Compound  Symmetry  Case  measured  Functional  Remark  Result
WS2  P63/mmc  +2.4% biaxial strain in the (0001) plane  unstrained WS2 (2H, P63/mmc): a = 3.154 Å; unstrained WS2 (hexagonal, P63/mmc): density 7.5 g/cm³ (298 K)  PBE+D3(BJ)  -  cell length a 3.229 Å; c lattice constant 12.04 Å; density 7.574 g/cc; nearest-neighbor distance averaged over all atoms 2.424 Å; min. S–1NN distance 2.424 Å; first-shell S bond distance (max.) 2.424 Å
Ag$_{2}$Au$_{9}$CuIn$_{3}$  P3m1, trigonal  at a pressure of 8 GPa  -  PBE  -  cell length a 4.486 Å; c lattice constant 16.57 Å; density 13.78 g/cc; nearest-neighbor distance averaged over all atoms 2.674 Å; min. Au–1NN distance 2.530 Å; first-shell Au bond distance (max.) 3.330 Å
Ta3NbC4  Cmmm  +1% biaxial strain in the (001) plane  -  PBEsol  -  cell length a 6.347 Å; lattice parameter b 8.965 Å; c lattice constant 3.126 Å; density 12.77 g/cc; nearest-neighbor distance averaged over all atoms 2.225 Å; min. Nb–1NN distance 2.236 Å
IrNiGeSi  Pmc21  -  -  PBEsol  -  cell length a 3.426 Å; lattice parameter b 5.915 Å; c lattice constant 5.407 Å; density 10.65 g/cc; nearest-neighbor distance averaged over all atoms 2.354 Å; min. Ge–1NN distance 2.347 Å
O$_{6}$V$_{2}$Zn  C2/m, monoclinic  +1.6% isotropic strain within the (100) plane  unstrained O6V2Zn (C2): density 4350 kg/m³, or 4.35 g/cm³  PBE  doubtful: this method may have relaxed the cell to another structure than the given one  cell length a 9.763 Å; lattice parameter b 3.626 Å; c lattice constant 7.080 Å; density 3.535 g/cc; nearest-neighbor distance averaged over all atoms 1.753 Å; min. V–1NN distance 1.661 Å
langasite-type Ba$_{3}$Ga$_{3}$NbO$_{14}$Si$_{2}$  -  -  a = 8.511, c = 5.194 Å (single crystal, 296 K, single-crystal X-ray diffraction)  PBEsol  -  cell length a 8.532 Å; c lattice constant 5.194 Å; density 5.042 g/cc; nearest-neighbor distance averaged over all atoms 1.861 Å; min. Si–1NN distance 1.606 Å; first-shell Si bond distance (max.) 1.659 Å
CuO$_{2}$Pb  P4/nmm, tetragonal  -  -  rev-vdW-DF2  -  cell length a 3.862 Å; c lattice constant 8.535 Å; density 7.898 g/cc; nearest-neighbor distance averaged over all atoms 2.055 Å; min. Pb–1NN distance 2.320 Å; first-shell Pb bond distance (max.) 2.320 Å
Ga3NPAs  P3m1  +3.6% biaxial strain in the (11-20) plane  -  PBEsol  -  cell length a 3.762 Å; c lattice constant 9.457 Å; density 4.871 g/cc; nearest-neighbor distance averaged over all atoms 2.193 Å; min. Ga–1NN distance 1.979 Å; first-shell Ga bond distance (max.) 2.539 Å